First-principles data

According to GW (G0W0@PBE), rock-salt NaCl in Fm-3m (+0.75% biaxial strain in the (001) plane) has a theoretical smallest direct gap of 8.034 eV. Experimentally, unstrained NaCl (NaCl type, Fm-3m) has a band gap of 8.5 eV.

At the HSE06 hybrid DFT level, rock-salt BaS in Fm-3m (-1.6% biaxial strain in the (110) plane) shows a theoretical smallest direct gap of 3.167 eV. When unstrained BaS (NaCl type, Fm-3m) is measured, the smallest direct gap is 3.94 eV (single crystal, 2 K, direct gap at X point).

At the DFT (PBEsol) level, half-Heusler TiNiGe in F-43m (at 12 GPa) shows a theoretical smallest direct gap of 1.374 eV.

At the HSE06@PBE level, LiGaO₂ (lithium gallate) in I4₁/amd, no. 141 shows a theoretical smallest direct gap of 5.389 eV. In the lab, LiGaO2 (orthorhombic, Pna21) shows a band gap of 5.6 eV.

At the GW (G0W0@PBE) level, tetragonal magnesium fluoride shows a theoretical smallest direct gap of 11.41 eV. When MgF2 (P42/mnm) is measured, the band gap is 12.0 eV.

According to r2SCAN+D3(BJ), RbSnAs in P6₃mc, no. 186 (in the unit cell of KSnAs) has a theoretical smallest direct gap of 0.699 eV.

According to DFT (PBEsol), GaN (gallium nitride) has a theoretical smallest direct gap of 1.896 eV. As measured, it has a band gap of 3.34 eV.

At the HSE06@PBE level, c-boron nitride shows a theoretical smallest direct gap of 10.62 eV. Experimentally, BN (hexagonal (h-BN), P63/mmc) has a smallest direct gap of 6.4 eV (film, 300 K, photocurrent spectroscopy).

At the GW (G0W0@PBE) level, hexagonal LiO in P63/mmc (+3% biaxial strain in the (11-20) plane, other dimensions held) shows a theoretical smallest direct gap of 5.125 eV. Experimentally, unstrained LiO (P63/mmc) has an optical gap of 3.0 eV (powder, 295 K, UV/Vis diffuse reflectance).

At the HSE06 hybrid DFT level, löllingite (iron diarsenide) (under 20 GPa pressure) shows a theoretical smallest direct gap of 1.695 eV.

According to SCAN, cubic boron arsenide (biaxial ε_∥ = -1.5%, (001) plane) has a theoretical smallest direct gap of 3.470 eV. Experimentally, unstrained BAs (F-43m) has a smallest direct gap of 4.12 eV (298 K, ellipsometry).

According to vdW-DF-cx, GeSiC₂ in P4̄m2, no. 115 ([001] axis strained uniaxially by -0.5%) has a theoretical smallest direct gap of 1.844 eV.